Simulation summary

Lu₄Li₃Na₃O₉ (Cm)
functional: HSE
remark: without LO-TO splitting
maximum zone-center phonon frequency (no LO-TO splitting): 711 cm^-1

AlN (F-43m)
functional: r²SCAN
remark: without LO-TO splitting
maximum zone-center phonon frequency (no LO-TO splitting): 665 cm^-1
experiment: AlN (F-43m): highest zone-centre phonon = 646 cm⁻¹ (film, infrared spectroscopic ellipsometry)

double perovskite Sr2AlTaO6 (Fm-3m)
functional: PBE0
remark: without LO-TO splitting
maximum zone-center phonon frequency (no LO-TO splitting): 880 cm^-1

ordered Cd₀.₅Zn₀.₅As₂ (F222)
functional: r2SCANh
remark: without LO-TO splitting
maximum zone-center phonon frequency (no LO-TO splitting): 269 cm^-1

Bi₂Ge₂O₇ (Fd3̄m)
functional: HSE
remark: without LO-TO splitting
maximum zone-center phonon frequency (no LO-TO splitting): 706 cm^-1

InSb₂Se₄Cl (C2/m)
functional: r2SCAN+rVV10
remark: without LO-TO splitting
maximum zone-center phonon frequency (no LO-TO splitting): 201 cm^-1

InSbS₃ (R3m)
functional: r2SCAN+rVV10
remark: without LO-TO splitting
maximum zone-center phonon frequency (no LO-TO splitting): 295 cm^-1

Au₂CaO₄ (I4₁/a)
functional: r2SCANh
remark: without LO-TO splitting
maximum zone-center phonon frequency (no LO-TO splitting): 651 cm^-1